We ran MACE-MPA-0 (machine-learned potential) on cubic Ca2AuGa [Fm-3m] and found that its enthalpy of formation is -0.59 eV atom⁻¹. We ran HSE06+D3(BJ) on hexagonal SnAsSe3 [P6_3mc] (remark: doubtful: it includes the strain energy of another functional's geometry) and found that its enthalpy of formation is -0.21 eV atom⁻¹. We ran r2SCAN on tetragonal Hf2Rh2Au [P4/mbm] and found that its enthalpy of formation is -0.78 eV atom⁻¹. When monoclinic YScAlIn3Te6 [C2] is calculated with PET-OMAD-S (machine-learned potential), the enthalpy of formation is -0.67 eV atom⁻¹. We ran OFR2 on tetragonal TaIr2RuSi2 [I4mm] and found that its enthalpy of formation is -0.59 eV atom⁻¹. When triclinic Ra2IBr7 [P1] is calculated with SCAN+rVV10 (remark: doubtful: it includes the strain energy of another functional's geometry), the enthalpy of formation is -1.71 eV atom⁻¹. When tetragonal Sn2TiO4 [P4_2/mbc] is calculated with PBEsol, the enthalpy of formation is -2.10 eV atom⁻¹. We ran vdW-DF-cx on SiSe2 [P21/c] (remark: doubtful: it includes the strain energy of another functional's geometry) and found that its enthalpy of formation is -0.39 eV atom⁻¹. Experiment gives SiSe2 (Ibam) a formation enthalpy of -0.61 eV/atom (298 K, thermochemical tables). We ran r2SCAN on AuAl [P4/nmm] and found that its enthalpy of formation is -0.39 eV atom⁻¹. In experiments on AuAl (β), the formation enthalpy is -77.4 kJ/mol. When tetragonal HfCu4Zn4 [I4/mmm] is calculated with N12 (remark: doubtful: it includes the strain energy of another functional's geometry), the enthalpy of formation is -0.05 eV atom⁻¹. We ran LDA on monoclinic CuTe2Se2 [C2/c] (remark: doubtful: it includes the strain energy of another functional's geometry) and found that its enthalpy of formation is 0.07 eV atom⁻¹. We ran PET-OMAD-S (machine-learned potential) on tetragonal Nb3Au [P4/mmm] and found that its enthalpy of formation is -0.10 eV atom⁻¹. We ran r2SCAN on tetragonal W2S5O [I4/mmm] and found that its enthalpy of formation is -0.37 eV atom⁻¹. When Ta3In2Se6 [R32] is calculated with HSE06 (remark: doubtful: it includes the strain energy of another functional's geometry), the enthalpy of formation is -0.81 eV atom⁻¹. When Ca2NF [Fd-3m] is calculated with r²SCAN+D3(BJ), the enthalpy of formation is -2.33 eV atom⁻¹. When Sr2LaFe3O9 [P-3m1] is calculated with vdW-DF-C09 (remark: doubtful: it includes the strain energy of another functional's geometry), the enthalpy of formation is -2.51 eV atom⁻¹. When W2Co3CuNi2 [C2] is calculated with r2SCAN, the enthalpy of formation is 0.16 eV atom⁻¹. We ran LDA on Hg2NI [P63/mmc] (remark: doubtful: it includes the strain energy of another functional's geometry) and found that its enthalpy of formation is 0.07 eV atom⁻¹. We ran PBEsol on monoclinic La4PdPSeS [P2/m] and found that its enthalpy of formation is -1.59 eV atom⁻¹. We ran r²SCAN+rVV10 on tetragonal zinc monoxide [I4cm] (remark: doubtful: it includes the strain energy of another functional's geometry) and found that its enthalpy of formation is -1.56 eV atom⁻¹. Measurements on ZnO (P63mc) find a formation enthalpy of -83.17 kcal/mol (powder, 298 K, inactive, BET 0.5 m2/g). When tetragonal V8Ru [I4/mmm] is calculated with HSE06 (remark: doubtful: it includes the strain energy of another functional's geometry), the enthalpy of formation is -0.21 eV atom⁻¹. We ran PBEsol on trigonal TaNbN [P-3m1] and found that its enthalpy of formation is -0.94 eV atom⁻¹. When monoclinic CdHg6SeTe2S4 [Cm] is calculated with r²SCAN-L (remark: doubtful: it includes the strain energy of another functional's geometry), the enthalpy of formation is -0.21 eV atom⁻¹. We ran HSE06 on hexagonal V4Pd3 [P6/mmm] and found that its enthalpy of formation is -0.01 eV atom⁻¹.